Calculated properties

Task: estimate the GGA-PBEsol result for an isolated sheet of Bi2STe2.
Answer: ionization potential (IP) 5.43 eV

Q: What does r²SCAN give for the (010) facet of NbAlO4 (Pbcn) (11.3 Å slab)?
A: The ionization potential (IP) is 7.10 eV.

Experimentally, AlN (P63mc) has an ionisation energy of 9.5 eV (air-exposed epitaxial film, unchanged after sputter and anneal, synchrotron ARUPS).
Task: estimate the GGA-PBE result for the (110) facet of zinc-blende AlN (7.8 Å slab).
Answer: ionization potential (IP) 5.47 eV

Task: estimate the GGA-PBEsol result for the (110) surface of GeSiO4 (C2221) (15.0 Å film).
Answer: ionization potential (IP) 8.31 eV

Q: What does DFT-LDA give for the (100) facet of GaIn2P3 (Imm2) (8.0 Å slab)?
A: The ionization potential (IP) is 5.40 eV.

Q: What does r2SCAN+D3(BJ) give for the (100) facet of Al2GaAs3 (I-4m2) (8.0 Å slab)?
A: The ionization potential (IP) is 5.53 eV.

Task: estimate the PBE+D3(BJ) result for a sheet of BiSbSe3 (R3m) (3 layers) (remark: doubtful).
Answer: ionization potential (IP) 5.36 eV

Q: What does RPBE give for the (110) facet of Si (Ia-3) (11.8-Å-thick slab passivated with hydrogen)?
A: The ionization potential (IP) is 4.31 eV.

Q: What does DFT-LDA give for the (110) facet of ordered Sc0.5Al0.5N (P4/mmm) (10.7 Å slab)?
A: The ionization potential (IP) is 3.87 eV.

Task: estimate the r²SCAN result for the (11-20) surface of Ga2NP (P3m1) (5.3 Å film).
Answer: ionization potential (IP) 5.60 eV

Q: What does HSE give for the (11-20) facet of ordered In0.5Ga0.5As (P3m1) (6.2 Å slab)?
A: The ionization potential (IP) is 5.64 eV.

Q: What does DFT-LDA give for the (100) surface of InScO3 (C2/m) (5.7 Å film)?
A: The ionization potential (IP) is 6.47 eV.

Task: estimate the PBE+D3(BJ) result for an isolated sheet of ordered W0.5Mo0.5SSe (Pm) (1-layer).
Answer: ionization potential (IP) 5.41 eV

Task: estimate the optB88-vdW result for an isolated sheet of HfNCl (Pmmn) (1-layer).
Answer: ionization potential (IP) 6.68 eV

Q: What does r²SCAN give for the (001) facet of ordered Sn0.25Si0.75 (Cmcm) (8.0-Å-thick slab passivated with hydrogen)?
A: The ionization potential (IP) is 4.83 eV.

As measured, MoS2 (2H monolayer, P63/mmc) has an ionisation energy of 6.02 eV (monolayer, UPS).
Task: estimate the DFT-LDA result for a sheet of 3R-MoS2 (R3m) (4 layers) (remark: doubtful).
Answer: ionization potential (IP) 5.28 eV

In the lab, PbS (Fm-3m) shows an ionisation energy of 5 eV (photoemission threshold).
Q: What does HSEsol give for the (110) facet of galena (PbS) (8.3 Å slab)?
A: The ionization potential (IP) is 5.10 eV.

Task: estimate the revPBE result for the (010) facet of ferroelectric orthorhombic ZrO2 (15.3 Å slab).
Answer: ionization potential (IP) 6.87 eV

Q: What does PBEsol+D3(BJ) give for the (110) facet of CaSrPCl (P4/mmm) (9.1 Å slab)?
A: The ionization potential (IP) is 3.44 eV.

Task: estimate the DFT-LDA result for the (11-20) facet of Al2AsBi (R3m) (8.4 Å slab).
Answer: ionization potential (IP) 4.92 eV

Task: estimate the DFT-LDA result for the (001) facet of WAg4O4 (I4/mmm) (7.3 Å slab).
Answer: ionization potential (IP) 5.48 eV

In experiments on PbTe (Fm-3m), the ionisation energy is 5 eV (photoemission threshold).
Q: What does GGA-PBE give for the (110) facet of PbTe (Fm-3m) (13.5 Å slab)?
A: The ionization potential (IP) is 4.62 eV.

Task: estimate the DFT-LDA result for a S-for-Se substitution (SSe) (next to 1 Bi and 2 Sb) in a sheet of BiSbSe2Te (1 in every 8 substituted) (remark: doubtful).
Answer: ionization potential (IP) 5.74 eV

Task: estimate the GGA-PBEsol result for the (11-20) facet of ordered In0.5Ga0.5Sb (P3m1) (4.5 Å slab).
Answer: ionization potential (IP) 5.07 eV